Computed values

With PBE0, we obtain for cesium iodate (CsIO<sub>3</sub>) (Pmn2<sub>1</sub>, No. 31) a theoretical bandgap of 4.93 eV. When CsIO3 (R3m) is measured, the band gap is 4.2 eV (powder).

Calculations on V3Rh2Pt (P4/mmm) with hybrid DFT (HSE06) yield a theoretical bandgap of 0.00 eV.

With MS1, we obtain for a (11-20)-oriented surface of HfWN (P3m1, No. 156) (7.8 Å thick layer) a theoretical bandgap of 0.00 eV.

Calculations on an isolated sheet of NiC<sub>4</sub>N<sub>2</sub>H<sub>8</sub>O<sub>4</sub> (C2/m, No. 12) (1L nanosheet) with hybrid DFT (HSE06) yield a theoretical bandgap of 4.23 eV.

With TASK, we obtain for a sheet of GaSBr (Pmn21) (1 layer) a theoretical bandgap of 3.80 eV.

With rSCAN, we obtain for ordered MgZr<sub>0.5</sub>Ti<sub>0.5</sub>O<sub>3</sub> (R3, No. 146) a theoretical bandgap of 4.29 eV.

Calculations on a sheet of W3MoS7Se (Pm) (1 layer) with rev-vdW-DF2 yield a theoretical bandgap of 1.74 eV.

Calculations on ordered Sr<sub>0.5</sub>Ca<sub>0.5</sub>TaNO<sub>2</sub> (Pm, No. 6) with DFT-LDA yield a theoretical bandgap of 1.44 eV. In the lab, Sr0.5Ca0.5TaNO2 (alloy, I4/mcm) shows a band gap of 2.35 eV (diffuse reflectance).